DFT results

formula & space group & system & functional & remark & result & experiment \\
\hline
ZrCl₄ (zirconium chloride) & P2/c & - & DFT-LDA & doubtful: the pseudopotential, basis or grid may have caused an error & electron effective mass 3.62 electron masses & - \\
Na₂CdSe₂ & Ibam & fixed Na₂ZnSe₂ cell & DFT-LDA & - & calculated smallest direct gap 1.415 eV & - \\
Se₅S & P1 & +2% [001] uniaxial strain & GLLB-SC & - & hole mass (harmonic mean over directions) 0.498 m_e & - \\
In₂AlN₃ & Imm2 & - & HSE06@PBE & - & calculated smallest direct gap 1.576 eV & - \\
Zn₃InGaO₆ & R3m & - & r2SCAN meta-GGA & - & electron effective mass 0.22 electron masses & Zn3InGaO6 (R-3m): electron mass 0.2 m_e (Seebeck coefficient against carrier density) \\
MnFe₇ & Cmmm & (010)-plane biaxial strain: +1%, cell clamped out of plane & DFT (PBEsol) & - & density of states within about 0.2 eV of the Fermi level 1.022 states/eV per atom; spin polarisation near the Fermi level 45.42 %; largest spin moment on one atom 2.174 μB; energy relative to the unstrained cell 3.486 meV/atom; mean in-plane stress, positive in tension 5.063 GPa & - \\
vacancy-ordered double perovskite cesium hexachlorotellurate(IV) & - & -1% [110] uniaxial strain & DFT (PBEsol) & doubtful & hole mass (harmonic mean over directions) 2.035 m_e & - \\
rock-salt TiC & Fm-3m & - & GFN1-xTB (tight binding) & without LO-TO splitting & highest zone-center phonon 380 cm⁻¹ & - \\
PtNiSi & P6₃/mmc & external pressure of 7.5 GPa & DFT (PBEsol) & - & density of states at the Fermi level 0.512 states/eV per atom & - \\
PbSbS₂Br & C2/m & +1% [100] uniaxial strain & SevenNet-l3i5 (machine-learned potential) & - & volume 29.7 Å³ per atom & - \\
ordered Ga₀.₅Al₁.₅O₃ & Cm & - & SevenNet-l3i5 (machine-learned potential) & - & formation energy -2.72 eV per atom & - \\
Cu₃In₅Sn₃Sb & Amm2 & - & DFT-LDA & - & volume 22.7 Å³ per atom & - \\
In₂GaAlP₄ & I4̄ & - & PET-OMat-S (machine-learned potential) & - & volume 23.4 Å³ per atom & - \\
SbTaC₂ & R3m & - & r²SCAN+rVV10 & - & calculated smallest direct gap 1.838 eV & - \\
Na₂ZnHfO₄ & C2/m & +3.6% [010]/[100] shear strain & SevenNet-l3i5+D3(BJ) (machine-learned potential) & - & energy relative to the unstrained cell 2.243 meV/atom; shear stress 1.727 GPa & - \\
CdHgSSe & P3m1 & -1% (0001) biaxial strain & DFT (PBEsol) & without LO-TO splitting & highest zone-center phonon 260 cm⁻¹ & - \\
Hf₂ZrSiO₈ & I4̄m2 & - & DFT (PBEsol) & - & formation energy -3.27 eV per atom & - \\
TaMo5N6 & C2/m & -2.4% uniaxial strain along [010] & PET-MAD-S 1.6 (machine-learned potential) & - & volume 10.0 Å³ per atom & - \\
LuYAl₂O₆ & P4/mmm & - & DFT (PBE) & - & calculated band gap 2.96 eV & - \\
TaSnS₄ & - & 2D form & PET-OMat-S (machine-learned potential) & - & formation energy -0.69 eV per atom & - \\
NbMo₃N₄ & P2/m & - & r2SCAN meta-GGA & - & lattice constant a 4.961 Å; lattice constant b 2.880 Å; lattice constant c 5.711 Å; density 8.888 g/cm³; mean distance to the nearest neighbour 2.181 Å; β of the conventional cell 90.13 ° & - \\
ordered Cd₀.₅Zn₀.₅O & Cm & +1% [010] uniaxial strain & DFT (PBE) & - & energy relative to the unstrained cell 0.327 meV/atom; uniaxial stress, positive in tension 0.779 GPa & - \\
SnPtTe₄ & P3m1 & - & TPSS & - & calculated band gap 0.00 eV & - \\
PbOSe & P2₁3 & - & DFT (PBEsol) & - & density 8.661 g/cm³; mean distance to the nearest neighbour 2.430 Å; lattice constant a 6.142 Å; mean distance from the Pb site to its 3 nearest neighbours 2.240 Å & - \\